At the r2SCAN meta-GGA level, 4H-Ge shows an incompressibility of 74 GPa. As measured, Ge (phase not stated) has a bulk modulus of 76.2 GPa (single crystal, 173 K, from single-crystal stiffnesses).

At the PET-OMat-S (machine-learned potential) level, HfAlC2 (space group P4/mmm) shows an incompressibility of 199 GPa.

At the Stillinger-Weber (force field) level, monoclinic Hg4SSe3 (space group Cm) shows an incompressibility of 55 GPa.

According to MACE-MPA-0 (machine-learned potential), rhombohedral Mg2GeSiO6 (space group R3) has an incompressibility of 176 GPa.

At the PET-OMat-S (machine-learned potential) level, trigonal MgMnTe2 (space group P-3m1) (remark: not the ground state) shows an incompressibility of 47 GPa.

According to MACE-MPA-0 (machine-learned potential), hexagonal Ag2CuSn3 (space group P63/mmc) has an incompressibility of 53 GPa.

At the DFT (PBE) level, rhombohedral GaBAsSb (space group R3m) shows an incompressibility of 74 GPa.

According to optB88-vdW, trigonal Re2S3Se (space group P3m1) has an incompressibility of 42 GPa.

According to PET-OMat-S (machine-learned potential), orthorhombic ZrTa (space group Cmmm) has an incompressibility of 121 GPa.

According to PET-OMat-S (machine-learned potential), α′-Ag3In (space group Pm-3m) has an incompressibility of 76 GPa.

At the PET-OMat-S (machine-learned potential) level, monoclinic AlBi2FeO6 (space group C2/m) shows an incompressibility of 119 GPa.

According to vdW-DF-cx+U, cubic VO2 (space group Fm-3m) has an incompressibility of 260 GPa. As measured, VO2 (monoclinic M1, P21/c) has a bulk modulus of 194 GPa (single crystal, 300 K, single-crystal XRD equation of state).